Fe$_{5}$GaIn$_{2}$ (P4/mmm, No. 123), at 20 GPa
functional: r2SCAN
magnetization M: 1.50 μB per atom

CdClI (P21/m)
functional: LDA
mean atomic volume: 29.6 A^3/atom

Cu$_{3}$AsS$_{4}$ (Amm2, No. 38)
functional: r2SCAN
mean atomic volume: 18.4 A^3/atom
measured: Cu3AsS4 (Pmn21): volume = 18.27 Å³/atom (diffraction)

Ga$_{2}$AlN$_{2}$P (Imm2, No. 44)
functional: r2SCAN+D4
formation energy per atom: -0.69 eV/atom

monoclinic Ga2 S1 Se1 Te1 (Cc), +4.5% [010]/[001] shear strain
functional: B1WC
threshold energy for strong absorption (10 per micrometer): 3.198 eV
power reflection coefficient at 589 nm: 21.04 %
n(589 nm): 2.695
extinction coefficient at 589 nm: 0.000
n(193 nm): 2.337
extinction coefficient at 193 nm: 2.100

scandium monoarsenide (P6$_{3}$/mmc, No. 194), on the lattice of ScSb
functional: HSE06
density of states N(E) averaged over approximately E$_{F}$ ± 0.2 eV: 0.060 states/eV per atom

HfNi$_{2}$Si$_{2}$ (I4/mmm, No. 139), -1% uniaxial strain along [110]
functional: r2SCAN
mean atomic volume: 13.3 A^3/atom

LaSH (P-6m2)
functional: MACE-MPA-0 (machine-learned potential)
single-crystal elastic constant C44: 44.83 GPa
Poisson's ratio (Voigt–Reuss–Hill average): 0.233
longitudinal sound velocity v$_{l}$ (polycrystalline): 5.314 km s⁻¹
transverse wave speed c$_{T}$ in a polycrystalline solid: 3.134 km s⁻¹
Debye temperature from elastic constants: 392.3 K

Ta4AuHgC2 (P-6m2)
functional: r2SCAN
density of states N(E) averaged over approximately E$_{F}$ ± 0.2 eV: 0.384 states/eV per atom

Bi$_{2}$AlS$_{4}$I (C2/m, No. 12)
functional: r2SCAN
remark: doubtful
electron band mass: 0.25 m₀

WNi7 (P-6m2)
functional: PBEsol
mean atomic volume: 11.0 A^3/atom

Hf$_{2}$SnSSe$_{5}$ (P3m1, No. 156), -1% biaxial strain in the (0001) plane
functional: MGGAC
hole effective mass m$_{h}$* harmonically averaged over directions: 0.327 m₀

TiAu$_{2}$ (I4/mmm, No. 139)
functional: PBEsol
density of states N(E) averaged over approximately E$_{F}$ ± 0.2 eV: 0.618 states/eV per atom
mean Fermi velocity ⟨v$_{F}$⟩: 2.044 10⁵ m/s
spin polarisation near the Fermi level: 30.73 %
maximum local spin moment: 0.227 Bohr magnetons

C$_{6}$F$_{4}$BrNO (P2$_{1}$, No. 4)
functional: HSE06+D3(BJ)
theoretical E$_{g}$ (direct): 2.547 eV

SrRhHgGa2 (P4/mmm)
functional: SevenNet-0 (machine-learned potential)
remark: without LO-TO splitting
highest-frequency Γ mode without LO–TO splitting: 284 1/cm

GaB$_{3}$NPAs$_{2}$ (Cm, No. 8)
functional: PBEsol
longitudinal sound velocity v$_{l}$ (polycrystalline): 7.763 km s⁻¹
transverse wave speed c$_{T}$ in a polycrystalline solid: 4.715 km s⁻¹
Debye temperature from elastic constants: 667.2 K